Simulation summary

At the GFN1-xTB (tight binding) level, Ga2Al3P5 [R3m] (at 4 GPa) shows a V/N of 20.7 A^3/atom. According to PBEsol, Al1 Ga1 P3 Tl1 [P3m1, #156] (remark: without LO-TO splitting) has a top zone-centre optical mode of 433 1/cm. At the Stillinger-Weber (force field) level, Hg1 S2 Zn1 [P3m1, #156] shows an elastic stiffness coefficient c44 of 22.66 GPa, a Poisson's ratio νH in the Hill approximation of 0.353, a longitudinal acoustic velocity (polycrystalline average) of 4.471 km s⁻¹, a polycrystalline shear wave velocity of 2.132 km s⁻¹ and a ΘD (elastic) of 253.6 K. At the HSE06 level, Al2 Ba1 Se2 Te2 [Cccm, #66] shows a calculated energy band gap of 2.91 eV. At the r²SCAN level, S2 Se2 Sn1 W1 [R3m, #160] shows a calculated energy band gap of 0.00 eV. According to HSE06+D3(BJ), C2MgN2S2 [P21/c] has an enthalpy of formation of -0.21 eV per atom. According to PBEsol, Ca1 In2 O6 Sn1 [R3, #146] has an electron band mass of 0.24 m0. At the HSE06 level, I1 Li6 O5 P1 [F-43m, #216] shows a calculated minimum direct band gap of 6.950 eV. According to MS2, Ba1 Ge1 P1 [P-6m2, #187] has an electronic DOS in a window of about ±0.2 eV centered on the Fermi energy of 0.444 states/eV per atom and an average Fermi velocity of 6.500 10⁵ m/s. According to HISS, Al2 Ba1 S4 [I422, #97] has a bulk modulus B0 of 36 GPa. According to r²SCAN, C2 V2 W1 [R3m, #160] has a V/N of 10.5 A^3/atom. According to HISS, Al1 N2 Y1 [P2/m, #10] (lattice fixed to that of ScAlN₂) has a calculated energy band gap of 1.83 eV. According to rVV10, As5 P3 [P3m1, #156] (+2% strain applied along the [11-20] axis) has a calculated energy band gap of 0.00 eV. According to PET-OMAD-S (machine-learned potential), Co3 Ni1 Si8 [Pm-3m, #221] (+4.5% (110) biaxial strain, out-of-plane dimension fixed) has an energy relative to the unstrained structure of 56.05 meV/atom and a mean biaxial stress (tension positive) of 14.08 GPa. According to PBEsol, Al1 S1 Sc1 Se3 Zn1 [P1, #1] has a V/N of 24.8 A^3/atom. At the HSE06 level, NaNbSe3 [R-3] (remark: without LO-TO splitting) shows a top zone-centre optical mode of 282 1/cm. At the rVV10 level, As1 Bi1 S1 Te2 [P2/m, #10] shows a bulk modulus B0 of 34 GPa. At the r2SCAN-L level, C1 N1 V1 W3 [Imm2, #44] ((010) in-plane biaxial strain of -3%) shows a calculated energy band gap of 0.00 eV. According to PET-OMat-S (machine-learned potential), Ga2 N1 P1 [R3m, #160] has a V/N of 16.1 A^3/atom. According to r²SCAN, Ca1 Pd1 Te1 [I4₁md, #109] (lattice fixed to that of SrPdTe) has a mean NN distance of 2.890 angstrom and a mean bond length between the Ca site and its 12 nearest neighbours of 3.473 angstrom. According to PBEsol, In1 Ni1 Y1 [P-62m, #189] has a V/N of 19.4 A^3/atom. According to HSE06, Ba2 S4 Si1 [P2₁/m, #11] has a calculated energy band gap of 4.10 eV. According to TM, Al1 Ga2 P3 [I-4m2, #119] ((001) in-plane biaxial strain of +1.5%) has a V/N of 20.4 A^3/atom. According to PBEsol, Al1 Ga1 O8 Ta2 [Cm, #8] has a lowest Γ-point phonon frequency excluding acoustic modes (imaginary reported as negative) of 88.26 1/cm, a direction-averaged optical dielectric constant of 4.090 and a n_avg (long-wavelength limit, mean over directions) of 2.022. Experiment gives InAs (F-43m) a volume of 27.79 Å³/atom (diffraction). At the SCAN+rVV10 level, rock-salt InAs [Fm-3m] shows a V/N of 22.7 A^3/atom. According to HSE12s+SOC, Cu2 Sr1 Te2 [I4/mmm, #139] (-1.2% strain applied along the [100] axis) has a V/N of 24.8 A^3/atom. At the SevenNet-0 (machine-learned potential) level, Ca2 O4 Sn1 [Pbam, #55] shows an enthalpy of formation of -2.53 eV per atom. At the PBEsol level, Al4 Ba1 Ca1 Pd2 [Amm2, #38] shows a bulk modulus B0 of 54 GPa. At the r²SCAN level, Ti2Co3NiAl6 [I4mm] shows an a of 3.975 angstrom, a lattice parameter c of 19.61 angstrom, a crystallographic density Dx of 5.287 g/cc, a mean NN distance of 2.511 angstrom, a minimum first-shell distance around Co of 2.443 angstrom and a d_max from Co to its first coordination shell of 2.465 angstrom. According to BEEF-vdW, Bi2 Ca1 S4 [R-3m, #166] has an enthalpy of formation of -0.95 eV per atom. At the SevenNet-0 (machine-learned potential) level, Ag2 Ge1 La1 Si1 [I4mm, #107] (remark: without LO-TO splitting) shows a top zone-centre optical mode of 322 1/cm. According to DD-RSH-CAM, Cs2Ac2SeS3 [Pm] has a calculated energy band gap of 4.25 eV.